Simulation summary

Within r2SCAN meta-GGA, BiSb3S3Te3 [Imm2, orthorhombic] is found to have a lattice constant a of 3.887 Å, a lattice constant b of 5.773 Å, a lattice constant c of 25.09 Å, a density of 6.212 g/cm³, a mean distance to the nearest neighbour of 2.836 Å and a shortest distance from Te to its first shell of neighbours of 2.886 Å.
Ge4SPoTe2 [Fmm2] (+2.4% biaxial strain in the (001) plane) was studied in HSE06 hybrid DFT, where its lattice constant a equals 8.381 Å, its lattice constant b equals 12.11 Å, its lattice constant c equals 8.753 Å, its density equals 5.884 g/cm³, its mean distance to the nearest neighbour equals 2.668 Å and its shortest distance from Po to its first shell of neighbours equals 3.019 Å.
PdSiTe [Pca21, orthorhombic] (+3% equibiaxial strain in (100)) was studied in r2SCAN meta-GGA, where its lattice constant a equals 6.102 Å, its lattice constant b equals 6.512 Å, its lattice constant c equals 6.370 Å, its density equals 6.878 g/cm³, its mean distance to the nearest neighbour equals 2.506 Å and its shortest distance from Te to its first shell of neighbours equals 2.628 Å.
Hf4N5 [C2/m, monoclinic] was studied in r2SCAN meta-GGA (remark: doubtful), where its lattice constant a equals 10.64 Å.
Pt2Cu3Ga2 [R3m, rhombohedral] (uniaxial strain ε = +1.5% along [0001]) was studied in r2SCAN meta-GGA, where its lattice constant a equals 2.772 Å, its lattice constant c equals 43.94 Å, its density equals 12.27 g/cm³, its mean distance to the nearest neighbour equals 2.614 Å, its shortest distance from Ga to its first shell of neighbours equals 2.581 Å and its longest distance from Ga to its first shell of neighbours equals 2.772 Å.
Within r2SCAN meta-GGA, TiPt7 [I4/mmm] is found to have a lattice constant a of 3.933 Å, a lattice constant c of 15.75 Å, a density of 19.27 g/cm³ and a mean distance to the nearest neighbour of 2.743 Å.
Within r2SCAN meta-GGA, W4ReMo3Sn4 [Amm2] (+1.5% biaxial strain in the (100) plane) is found to have a lattice constant a of 4.456 Å, a lattice constant b of 4.566 Å, a lattice constant c of 22.32 Å, a density of 12.31 g/cm³, a mean distance to the nearest neighbour of 2.738 Å and a shortest distance from Re to its first shell of neighbours of 2.647 Å.
Within r2SCAN+rVV10, TiMoReS6 [Cm, monoclinic] is found to have a lattice constant a of 15.33 Å, a lattice constant b of 3.196 Å, a lattice constant c of 7.116 Å, a density of 5.333 g/cm³, a mean distance to the nearest neighbour of 2.390 Å and a β of the conventional cell of 111.1 °.
LuTaSe4 [P2/c] (at 0.5 GPa) was studied in HSE06 hybrid DFT, where its lattice constant a equals 6.453 Å, its lattice constant b equals 6.917 Å, its lattice constant c equals 6.709 Å, its density equals 7.659 g/cm³, its mean distance to the nearest neighbour equals 2.554 Å and its shortest distance from Ta to its first shell of neighbours equals 2.425 Å.
Within r2SCAN meta-GGA, Sc6MnAs2 [P-62m, hexagonal] is found to have a lattice constant a of 7.285 Å, a lattice constant c of 3.890 Å, a density of 4.407 g/cm³ and a mean distance to the nearest neighbour of 2.771 Å.
Within DFT (PBEsol), rock-salt barium monosulfide (+0.8% equibiaxial strain in (111)) is found to have a lattice constant a of 6.360 Å, a density of 4.374 g/cm³, a mean distance to the nearest neighbour of 3.180 Å, a shortest distance from S to its first shell of neighbours of 3.180 Å, a longest distance from S to its first shell of neighbours of 3.180 Å and a strain normal to the (111) plane of -0.782 %. In experiments on unstrained BaS (cubic, Fm-3m), the density is 4.3 g/cm³ (293 K). In experiments on unstrained BaS (rock salt, Fm-3m), a = 6.39 Å.
Within r2SCAN meta-GGA, Y4Au3Zn [P4/mmm, tetragonal] (-2% equibiaxial strain in (001)) is found to have a lattice constant a of 3.512 Å, a lattice constant c of 14.59 Å, a density of 9.341 g/cm³, a mean distance to the nearest neighbour of 3.070 Å, a shortest distance from Au to its first shell of neighbours of 3.056 Å and a longest distance from Au to its first shell of neighbours of 3.703 Å.
Pd5Cu3 [P4/mmm, tetragonal] was studied in r2SCAN meta-GGA, where its lattice constant a equals 2.742 Å, its lattice constant c equals 14.56 Å, its density equals 10.96 g/cm³, its mean distance to the nearest neighbour equals 2.615 Å and its shortest distance from Pd to another atom equals 2.614 Å.
Ge3Sc2Se3Te3 [R3m, rhombohedral] (+1.2% equibiaxial strain in (0001)) was studied in r2SCAN+rVV10, where its lattice constant a equals 3.982 Å, its lattice constant c equals 64.89 Å, its density equals 5.185 g/cm³, its mean distance to the nearest neighbour equals 2.725 Å, its shortest distance from Te to its first shell of neighbours equals 2.737 Å and its longest distance from Te to its first shell of neighbours equals 2.758 Å.
HfAu5Zn4 [P4/mmm, tetragonal] (-1% equibiaxial strain in (001)) was studied in r2SCAN meta-GGA, where its lattice constant a equals 3.113 Å, its lattice constant c equals 16.76 Å, its density equals 14.57 g/cm³, its mean distance to the nearest neighbour equals 2.749 Å, its shortest distance from Zn to its first shell of neighbours equals 2.728 Å and its longest distance from Zn to its first shell of neighbours equals 2.742 Å.
Within r2SCAN meta-GGA, ordered PtSi0.25Ge0.75 [Pm, monoclinic] (+2% equibiaxial strain in (100)) is found to have a lattice constant a of 5.634 Å, a lattice constant b of 3.745 Å, a lattice constant c of 6.223 Å, a density of 12.98 g/cm³, a mean distance to the nearest neighbour of 2.462 Å and a shortest distance from Pt to its first shell of neighbours of 2.388 Å.
C12H6N2O2S [P21/c, monoclinic] (at a pressure of 2 GPa) was studied in HSE06+D3, where its lattice constant a equals 4.292 Å, its lattice constant b equals 20.38 Å, its lattice constant c equals 10.90 Å, its density equals 1.783 g/cm³, its mean distance to the nearest neighbour equals 1.215 Å and its shortest distance from H to its first shell of neighbours equals 1.078 Å. Experiment gives C12H6N2O2S (P21/c) a = 4.43 Å (single crystal, 120 K, single-crystal X-ray diffraction, on the paper's own axes).
AlGaSnBi2 [P4/nmm, tetragonal] was studied in DFT (PBEsol), where its lattice constant a equals 3.883 Å, its lattice constant c equals 16.99 Å, its density equals 8.211 g/cm³ and its mean distance to the nearest neighbour equals 2.992 Å.
Ru7Pt [Fmm2, orthorhombic] (uniaxial strain ε = +1% along [010]) was studied in r2SCAN meta-GGA, where its lattice constant a equals 5.421 Å, its lattice constant b equals 8.684 Å, its lattice constant c equals 9.394 Å, its density equals 13.56 g/cm³, its mean distance to the nearest neighbour equals 2.660 Å and its shortest distance from Ru to its first shell of neighbours equals 2.653 Å.
MgZn4Se2Te3 [R3m, rhombohedral] was studied in HSE06 hybrid DFT, where its lattice constant a equals 4.251 Å, its lattice constant c equals 52.49 Å, its density equals 5.011 g/cm³ and its mean distance to the nearest neighbour equals 2.569 Å.
Within rVV10, SnSbAs2 [R3m] is found to have a lattice constant a of 4.061 Å, a lattice constant c of 23.24 Å, a density of 5.858 g/cm³ and a mean distance to the nearest neighbour of 2.779 Å.
MgZnSSe [P63mc, hexagonal] was studied in HSE06 hybrid DFT, where its lattice constant a equals 4.028 Å, its lattice constant c equals 13.04 Å, its density equals 3.637 g/cm³ and its mean distance to the nearest neighbour equals 2.404 Å.
Within r2SCAN meta-GGA, K2MgCoH6 [P-3m1, trigonal] (at a pressure of 2.5 GPa) is found to have a lattice constant a of 5.553 Å, a lattice constant c of 4.734 Å, a density of 2.200 g/cm³, a mean distance to the nearest neighbour of 1.854 Å, a shortest distance from K to its first shell of neighbours of 2.665 Å and a longest distance from K to its first shell of neighbours of 2.791 Å.
Within HSE06 hybrid DFT, wolframite-type indium orthoniobate (-1% equibiaxial strain in (001)) is found to have a lattice constant a of 4.799 Å, a lattice constant b of 5.732 Å, a lattice constant c of 5.190 Å, a density of 6.323 g/cm³, a mean distance to the nearest neighbour of 1.943 Å and a shortest distance from O to its first shell of neighbours of 1.868 Å. Experimentally, InNbO4 (P2/c) has a = 4.843, b = 5.771, c = 5.149 Å (powder X-ray diffraction at ambient conditions, on the paper's own axes).